{"compound": "YbAgGe", "space_group": "P-62m", "method": "revPBE", "magnetization M [μB per atom]": 0.0}
{"compound": "CdYb2S4 thiospinel", "method": "DFT-PBEsol", "remark": "in its own antiferromagnetic order", "magnetization M [μB per atom]": 0.0}
{"compound": "LiCuVO4", "space_group": "Imma", "method": "DFT-r2SCAN", "remark": "in its own antiferromagnetic order", "magnetization M [μB per atom]": 0.0, "measured": "saturation moment per atom 0.1643 μB (single crystal, in a saturating field, along c, 1.3 K, pulsed-field magnetisation)"}
{"compound": "WTe2", "space_group": "Pmn21", "method": "revPBE+D3", "magnetization M [μB per atom]": 0.0}
{"compound": "CoPS3", "space_group": "C2/m", "method": "BEEF-vdW", "remark": "in its own antiferromagnetic order", "magnetization M [μB per atom]": 0.0}
{"compound": "CeSi", "space_group": "Pnma", "method": "vdW-DF-cx", "magnetization M [μB per atom]": 0.4, "measured": "saturation moment per atom 0.875 μB (orthorhombic FeB-type, single crystal)"}
{"compound": "gamma AlTi", "method": "MS2", "remark": "in its own antiferromagnetic order", "magnetization M [μB per atom]": 0.0}
{"compound": "rock-salt EuSe", "space_group": "Fm-3m", "method": "r2SCAN+rVV10", "magnetization M [μB per atom]": 3.5, "measured": "saturation moment per atom 3.38 μB"}
{"compound": "CrSc3O6", "space_group": "R-3", "method": "BEEF-vdW", "magnetization M [μB per atom]": 0.3}
{"compound": "orthoferrite FeTbO3", "method": "HSE06+D3", "remark": "in its own antiferromagnetic order; 4f moments left out", "magnetization M [μB per atom]": 0.0}
{"compound": "B20 MnSi", "method": "DFT-HSE06", "remark": "in its own antiferromagnetic order", "magnetization M [μB per atom]": 0.0, "measured": "saturation moment per atom 0.2 μB (magnetization measurement)"}
{"compound": "monoclinic CrCl3", "method": "B3LYP", "remark": "it relaxed far from the starting structure", "magnetization M [μB per atom]": 0.8, "measured": "CrCl3 (R-3): saturation moment per atom 0.72 μB (in a saturating field, magnetometry)"}
{"compound": "rutile-type MnF2", "method": "LAK", "remark": "in its own antiferromagnetic order", "magnetization M [μB per atom]": 0.0}
{"compound": "L12 Rh3Ta", "space_group": "Pm-3m", "method": "AM05", "magnetization M [μB per atom]": 0.0}
{"compound": "CoTa2O6", "space_group": "P42/mnm", "method": "r2SCAN+D4", "remark": "in its own antiferromagnetic order", "magnetization M [μB per atom]": 0.0}
{"compound": "spinel Cr2MgO4", "method": "HSE06+D3", "remark": "in its own antiferromagnetic order", "magnetization M [μB per atom]": 0.0}
{"compound": "rutile OsO2", "method": "BEEF-vdW", "magnetization M [μB per atom]": 0.0}
{"compound": "MnPS3", "space_group": "C2/m", "method": "PBE0", "remark": "in its own antiferromagnetic order", "magnetization M [μB per atom]": 0.0}
{"compound": "EuZn2P2", "space_group": "P-3m1", "method": "HSE06+D3", "magnetization M [μB per atom]": 1.4, "measured": "saturation moment per atom 1.4 μB (trigonal anti-La2O3 (CaAl2Si2) type, single crystal, in a saturating field, magnetisation versus field)"}
{"compound": "Y-211 (CuY2BaO5)", "method": "DFT-HSE06", "remark": "in its own antiferromagnetic order", "magnetization M [μB per atom]": 0.0}
{"compound": "Cu4YBa2O8 (Y124)", "method": "r2SCAN+D3", "remark": "in its own antiferromagnetic order", "magnetization M [μB per atom]": 0.0}
{"compound": "L21 InTiNi2", "method": "vdW-DF3-opt2", "magnetization M [μB per atom]": 0.0}
{"compound": "Eu", "space_group": "Im-3m", "method": "optB88-vdW", "remark": "in its own antiferromagnetic order", "magnetization M [μB per atom]": 0.0}
{"compound": "Ir2EuSi2", "space_group": "I4/mmm", "method": "HSE06+D3", "magnetization M [μB per atom]": 1.4}